TiTaNb2N4 in P4mm
functional: r²SCAN
density of electronic states g(E) within roughly 0.2 eV on either side of the Fermi level: 0.435 states/eV per atom

hcp Sn
functional: LDA
density of electronic states g(E) within roughly 0.2 eV on either side of the Fermi level: 0.496 states/eV per atom
mean Fermi velocity ⟨v$_F$⟩: 12.82 10⁵ m/s
E − E(diamond structure): 45.23 meV/atom

AlB2-type B$_2$Ta in P6/mmm
functional: r²SCAN
density of electronic states g(E) within roughly 0.2 eV on either side of the Fermi level: 0.320 states/eV per atom
mean Fermi velocity ⟨v$_F$⟩: 9.096 10⁵ m/s
unscreened plasma energy averaged over polarisation directions: 9.356 eV
Drude ħω_p (ab-plane component): 9.228 eV
Drude plasma energy ħω_p along the c axis: 9.607 eV
ρ$_{0λ}$ averaged over transport directions: 5.707 10⁻¹⁶ Ω m²

L12 Pt$_3$Sn in Pm$\bar{3}$m, at 8 gigapascals
functional: r²SCAN
density of electronic states g(E) within roughly 0.2 eV on either side of the Fermi level: 0.269 states/eV per atom
mean Fermi velocity ⟨v$_F$⟩: 3.358 10⁵ m/s

cubic InLi$_2$Pt in F$\bar{4}$3m
functional: PBEsol
density of electronic states g(E) within roughly 0.2 eV on either side of the Fermi level: 0.348 states/eV per atom
mean Fermi velocity ⟨v$_F$⟩: 8.956 10⁵ m/s
isotropic shear modulus μ (Hill approximation): 24.31 GPa
Young's modulus (Voigt–Reuss–Hill average): 66.40 GPa
elastic constant C$_{11}$: 93.24 GPa
elastic constant C$_{12}$: 77.05 GPa

Pt in Fm-3m, -3% biaxial strain in the (001) plane
functional: LDA
density of electronic states g(E) within roughly 0.2 eV on either side of the Fermi level: 1.715 states/eV per atom
mean Fermi velocity ⟨v$_F$⟩: 4.350 10⁵ m/s
unscreened plasma energy averaged over polarisation directions: 9.104 eV
Drude ħω_p (ab-plane component): 9.203 eV
Drude plasma energy ħω_p along the c axis: 8.903 eV
ρ$_{0λ}$ averaged over transport directions: 3.497 10⁻¹⁶ Ω m²
observed: unstrained Pt (Fm-3m): plasma energy = 5.1 eV, plasma energy = 5.15 eV (Drude fit by eye to infrared optical constants); unstrained Pt (fcc, Fm-3m): plasma energy = 5.15 eV (optical)

LiAlGe in P4/nmm
functional: PBEsol
remark: doubtful
density of electronic states g(E) within roughly 0.2 eV on either side of the Fermi level: 0.177 states/eV per atom

trigonal C$_3$Ta$_2$Zr in P$\bar{3}$m1
functional: r²SCAN
density of electronic states g(E) within roughly 0.2 eV on either side of the Fermi level: 0.272 states/eV per atom
unscreened plasma energy averaged over polarisation directions: 6.261 eV
Drude ħω_p (ab-plane component): 6.251 eV
Drude plasma energy ħω_p along the c axis: 6.283 eV
ρ$_{0λ}$ averaged over transport directions: 10.57 10⁻¹⁶ Ω m²
in-plane ρλ product: 10.57 10⁻¹⁶ Ω m²

hexagonal HfN$_2$W in P$\bar{6}$m2
functional: optB86b-vdW
density of electronic states g(E) within roughly 0.2 eV on either side of the Fermi level: 0.173 states/eV per atom
mean Fermi velocity ⟨v$_F$⟩: 2.742 10⁵ m/s
unscreened plasma energy averaged over polarisation directions: 1.862 eV
Drude ħω_p (ab-plane component): 2.202 eV
Drude plasma energy ħω_p along the c axis: 0.841 eV
ρ$_{0λ}$ averaged over transport directions: 43.50 10⁻¹⁶ Ω m²

LaAlGe in I41md, +2.4% biaxial strain in the (001) plane
functional: revPBE
density of electronic states g(E) within roughly 0.2 eV on either side of the Fermi level: 0.297 states/eV per atom
strain-induced change in total energy: 8.881 meV/atom
average in-plane normal stress (+ tensile, − compressive): 2.256 GPa

infinite-layer CaCuO$_2$, (100) biaxial strain, ε$_∥$ = +2%, ε$_⊥$ = 0
functional: PBEsol
density of electronic states g(E) within roughly 0.2 eV on either side of the Fermi level: 0.180 states/eV per atom
mean Fermi velocity ⟨v$_F$⟩: 6.601 10⁵ m/s
unscreened plasma energy averaged over polarisation directions: 4.259 eV
ρ$_{0λ}$ averaged over transport directions: 18.81 10⁻¹⁶ Ω m²
strain-induced change in total energy: 7.878 meV/atom
average in-plane normal stress (+ tensile, − compressive): 5.172 GPa

Nb2MoRu in P4/mmm
functional: PBE
density of electronic states g(E) within roughly 0.2 eV on either side of the Fermi level: 0.469 states/eV per atom
mean Fermi velocity ⟨v$_F$⟩: 3.836 10⁵ m/s

cubic CZr in Fm$\bar{3}$m, at the lattice parameters of TaC
functional: AM05
density of electronic states g(E) within roughly 0.2 eV on either side of the Fermi level: 0.136 states/eV per atom
unscreened plasma energy averaged over polarisation directions: 3.619 eV
ρ$_{0λ}$ averaged over transport directions: 25.56 10⁻¹⁶ Ω m²

tetragonal CHfN$_2$Zr$_2$ in I4/mmm, at the lattice parameters of Ti$_2$HfCN$_2$
functional: LDA
density of electronic states g(E) within roughly 0.2 eV on either side of the Fermi level: 0.231 states/eV per atom

NbTaVC2 in R3m
functional: r²SCAN
density of electronic states g(E) within roughly 0.2 eV on either side of the Fermi level: 0.370 states/eV per atom
unscreened plasma energy averaged over polarisation directions: 4.933 eV
Drude ħω_p (ab-plane component): 4.712 eV
Drude plasma energy ħω_p along the c axis: 5.347 eV
ρ$_{0λ}$ averaged over transport directions: 12.47 10⁻¹⁶ Ω m²
in-plane ρλ product: 13.36 10⁻¹⁶ Ω m²

YPd2Si2 in I4/mmm
functional: vdW-DF-cx
density of electronic states g(E) within roughly 0.2 eV on either side of the Fermi level: 0.487 states/eV per atom